Simulation summary

Q: What does PBEsol give for ordered MgSn0.5Si0.5N2 in I-4, #82 (-1.5% (001) biaxial strain)?
A: The calculated minimum direct band gap is 2.422 eV.

Task: estimate the mTASK result for In2PbZrO6 in R3.
Answer: calculated minimum direct band gap 4.151 eV

Task: estimate the mBEEF result for SrAg2S2 in I41/amd.
Answer: calculated minimum direct band gap 2.693 eV

Task: estimate the r²SCAN result for scandium dioxide (ScO2) in C2/m, #12 (+1.2% (001) biaxial strain).
Answer: calculated minimum direct band gap 4.026 eV

Q: What does HSE06+D3 give for C2H3P in Cmc21?
A: The calculated minimum direct band gap is 4.667 eV.

Task: estimate the HSE06 result for ordered SnZn0.5Cd0.5Te2 in P3m1, #156 (under biaxial strain of +2% in the (0001) plane, other dimensions fixed).
Answer: calculated minimum direct band gap 0.747 eV

Q: What does LAK give for TlNaZn3O4 (thallium sodium zinc oxide) in Cm, #8?
A: The calculated minimum direct band gap is 2.534 eV.

Q: What does PBEsol give for NaScSn2O6 in R3?
A: The calculated minimum direct band gap is 2.445 eV.

Q: What does HSE06 give for Hg3CdS2Se2 in Cmm2?
A: The calculated minimum direct band gap is 0.452 eV.

Task: estimate the HSE06 result for Zn4Si3GeO12 in P-1.
Answer: calculated minimum direct band gap 5.296 eV

Q: What does rev-vdW-DF2 give for NaSnAs (sodium tin arsenide) in R-3m, #166 (remark: doubtful: the gap is so narrow that the bands may be crossed or inverted)?
A: The calculated minimum direct band gap is 0.423 eV.
In the lab, NaSnAs (P63mc) shows a smallest direct gap of 0.76 eV (powder, diffuse reflectance).

Task: estimate the r²SCAN result for InAlTe2 in I4/mcm.
Answer: calculated minimum direct band gap 0.230 eV

Q: What does TASK give for Ba3SSe2 in Immm, #71 (strained +1.5% in shear between [001] and [100])?
A: The calculated minimum direct band gap is 3.635 eV.

Q: What does HSEsol give for LiInPb2O6 in P-31m?
A: The calculated minimum direct band gap is 0.959 eV.

Q: What does HSE06 give for Al6NP4As in P3m1, #156 (at 4 GPa)?
A: The calculated minimum direct band gap is 1.079 eV and the median optical transition energy is 6.114 eV.

Q: What does HSE06 give for Ca2ZnO3 (calcium zinc oxide) in Immm, #71?
A: The calculated minimum direct band gap is 4.667 eV, the Hill shear modulus is 45.33 GPa, the modulus of elasticity (Hill average) is 121.8 GPa, the ν_H is 0.343, the longitudinal sound velocity v_l (polycrystalline) is 6.629 km s⁻¹ and the isotropic aggregate V_S is 3.239 km s⁻¹.

Task: estimate the HSE03 result for TiSiC2 in P63mc, #186.
Answer: calculated minimum direct band gap 1.818 eV

Task: estimate the PBE0@PBE result for wolframite-type magnesium tungstate (uniaxial strain ∥ [100]: -0.75%).
Answer: calculated minimum direct band gap 5.900 eV
In the lab, unstrained MgWO4 (wolframite, monoclinic, P2/c) shows a band gap of 4.06 eV.

Q: What does PBEsol give for Ca4TeSF4 in Cmmm, #65 (uniaxial strain ∥ [010]: -1.2%)?
A: The calculated minimum direct band gap is 2.687 eV.

Task: estimate the MVS result for C4H4I2CdN2 in C2/c, #15.
Answer: calculated minimum direct band gap 2.359 eV

Q: What does HSE06 give for tetragonal potassium niobate?
A: The calculated minimum direct band gap is 3.901 eV.

Q: What does LDA give for ZnAl4P4S in R3m, #160?
A: The calculated minimum direct band gap is 2.201 eV.

Q: What does HSE06 give for LaInCdTeSe2 in Pm (on the lattice of LaInZnTeSe2)?
A: The calculated minimum direct band gap is 1.841 eV.

Task: estimate the N12-SX result for ZrSn2Se6 (zirconium tin selenide) in P-3m1, #164.
Answer: calculated minimum direct band gap 1.607 eV

Q: What does revTPSS give for cubic CaTiO3 in Pm-3m?
A: The calculated minimum direct band gap is 2.459 eV.
Experimentally, CaTiO3 (orthorhombic perovskite, Pnma) has a smallest direct gap of 3.5 eV (Gamma-Gamma, approximate).

Task: estimate the HSE06 result for TiGeO4 in P-421m, #113.
Answer: calculated minimum direct band gap 3.247 eV

Task: estimate the HSEsol result for K3AlF6 in Fm-3m (-2% biaxial strain in the (001) plane).
Answer: calculated minimum direct band gap 8.621 eV

Q: What does PBEsol+D3(BJ) give for LaFI2 in P63/mmc, #194?
A: The calculated minimum direct band gap is 2.492 eV.

Task: estimate the HSE06+D3(BJ) result for C12H18Cd2Cl4N6Se2 in P-1, #2.
Answer: calculated minimum direct band gap 3.666 eV, Hill shear modulus 4.93 GPa, modulus of elasticity (Hill average) 13.14 GPa and ν_H 0.334

Task: estimate the HSE06 result for Ti6Ga2O (titanium gallium oxide) in Fm-3m, #225.
Answer: calculated minimum direct band gap 0.513 eV

Task: estimate the HSE06 result for ordered In0.125Al0.875As0.875P0.125 in Cm, #8.
Answer: calculated minimum direct band gap 2.124 eV

Task: estimate the HSE06 result for KGaGeO4 in I-4, #82 (uniaxial strain ∥ [110]: -1%).
Answer: calculated minimum direct band gap 3.889 eV